DFT results

| crystal | symmetry | method | result | observed |
|---|---|---|---|---|
| orthorhombic Rb2VO2F3 | Pnma | HSE06 | computed Eg^dir 4.81 eV; computed Eg (with SOC) 4.81 eV | - |
| monoclinic Sr6Bi3P | P21/c | HSE06 | computed Eg^dir 0.85 eV; computed Eg (with SOC) 0.55 eV; computed smallest same-k valence-to-conduction gap with SOC 0.55 eV | - |
| monoclinic Rb2Rh2US6 | C2/m | HSE06 | computed Eg^dir 1.85 eV | - |
| orthorhombic RbSrZnF6 | Imma | r2SCAN | computed Eg^dir 0.60 eV | - |
| monoclinic Cs2U3S8 | C2/m | HSE06 | computed Eg^dir 0.52 eV | - |
| BaUZrO6 | P-31c | r2SCAN | computed Eg^dir 2.55 eV; computed Eg (with SOC) 2.18 eV | - |
| triclinic BiCoF6 | P-1 | HSE06 | computed Eg^dir 3.04 eV; computed Eg (with SOC) 2.91 eV | - |
| monoclinic V2O3 | - | HSE06 | computed Eg^dir 2.21 eV | band gap 0.75 eV (monoclinic, antiferromagnetic insulator, single crystal, optical conductivity) |
| monoclinic Fr5ClF4 | C2/m | r2SCAN+rVV10 | computed Eg^dir 5.08 eV; computed Eg (with SOC) 4.86 eV; computed smallest same-k valence-to-conduction gap with SOC 4.99 eV | - |
| trigonal MnUI6 | P-31m | HSE06 | computed Eg^dir 2.46 eV | - |
| monoclinic K3NaZn2Ge2 | Pm | HSE06 | computed Eg^dir 0.99 eV; computed Eg (with SOC) 0.56 eV | - |
| triclinic C10H8I3N2Sb | P-1 | HSE06 | computed Eg^dir 2.34 eV; computed Eg (with SOC) 2.15 eV; computed smallest same-k valence-to-conduction gap with SOC 2.21 eV | - |